| crystal | symmetry | method | volume [Å³ per atom] | experiment |
|---|---|---|---|---|
| tetragonal La₂AcO₄Br | P4/mmm, no. 123 | r²SCAN | 20.8 | - |
| Ac2HfO2N2 | I4/mmm | r²SCAN | 16.5 | - |
| tetragonal V₂Rh₃In | P4/mmm, no. 123 | r²SCAN | 14.6 | - |
| CaTiO3 | R-3c | r²SCAN | 11.2 | CaTiO3 (Pnma): volume = 11.17 Å³/atom (diffraction) |
| Cs2Mg2InCl7 | I4/mmm | r2SCAN+rVV10 | 27.8 | - |
| trigonal La₃As₂Se | P3̄m1, no. 164 | r2SCAN+rVV10 | 29.0 | - |
| monoclinic AuSCl₅ | P2₁/c, no. 14 | r2SCAN+rVV10 | 26.5 | - |
| orthorhombic BaRh₂Zn₂ | Fddd, no. 70 | r²SCAN | 20.8 | - |
| tetragonal RuCuAl₂ | P4/mmm, no. 123 | r²SCAN | 13.0 | - |
| tetragonal Hf₅Mn₄Ni | P4/mmm, no. 123 | r²SCAN | 16.6 | - |
| triclinic C₂₄H₂₆O₆S₂ | P1̄, no. 2 | r2SCAN+rVV10 | 9.5 | - |
| Y5Zn2Al | I4/mcm | r²SCAN | 26.0 | - |
| orthorhombic FePd₂Pt₃ | Cmmm, no. 65 | r²SCAN | 14.8 | - |
| monoclinic CuAmS₂ | P2₁/c, no. 14 | r²SCAN | 19.4 | - |
| CaPd2Al10 | Cmcm | r²SCAN | 16.7 | - |
| monoclinic Na₂CeMgTe₄ | P2/m, no. 10 | r2SCAN+rVV10 | 30.5 | - |